| crystal | space group | system | functional | remark | result | experiment |
|---|---|---|---|---|---|---|
| SnGe₇Se₅Te₃ | Pm | - | DFT (LDA) | - | mean electron effective mass 0.26 electron masses | - |
| ordered Cd₀.₈Hg₀.₂Te | Imm2 | - | PET-MAD-S 1.6+D3(BJ) (machine-learned potential) | - | formation energy -0.47 eV per atom | - |
| MgZnSiO4 | Imma | +1.6% biaxial strain in the (001) plane | rigid-ion Morse (force field) | - | energy relative to the unstrained cell 2.737 meV/atom; mean in-plane stress, positive in tension 2.711 GPa | - |
| Ba₄Y₂ScAlSe₁₀ | Cm | - | DFT-PBEsol | - | volume 28.3 Å³ per atom | - |
| TiNbSi₄ | F222 | ε_[100] = -1.6%, uniaxial | DFT-PBEsol | - | volume 13.9 Å³ per atom | - |
| zinc-blende CdS | F-43m | -0.5% (001) biaxial strain | PET-OMat-S (machine-learned potential) | - | volume 26.1 Å³ per atom | unstrained CdS (F-43m): volume = 24.81 Å³/atom (diffraction) |
| Ru₃RhCo₂Al₆ | Cmmm | - | DFT-PBEsol | - | volume 12.7 Å³ per atom | - |
| Pb₂Rh₂O₅ | P4/mmm | - | DFT-PBEsol | - | density of states within about 0.2 eV of the Fermi level 0.747 states/eV per atom; spin polarisation near the Fermi level -22.33 %; largest spin moment on one atom 0.577 μB | - |
| GeSc₂Se₂Te₂ | C2 | - | MS2 | doubtful: it includes the strain energy of another functional's geometry | energy relative to the Imm2 order 2.497 meV/atom | - |
| VZrTiN₃ | P3m1 | shear strain of +4.5% between the [11-20] and [0001] directions | DFT-PBEsol | - | density of states within about 0.2 eV of the Fermi level 0.504 states/eV per atom; energy relative to the unstrained cell 13.19 meV/atom; shear stress 9.602 GPa | - |
| RuCo₂PtAl₄ | Cmmm | -1.5% biaxial (001) strain at constant perpendicular cell length | DFT-PBEsol | - | density of states within about 0.2 eV of the Fermi level 0.333 states/eV per atom; energy relative to the unstrained cell 8.619 meV/atom; mean in-plane stress, positive in tension -7.606 GPa | - |
| MnFe2Ni9 | P4/mmm | +3% biaxial strain in the (110) plane | DFT-PBEsol | - | volume 11.1 Å³ per atom | - |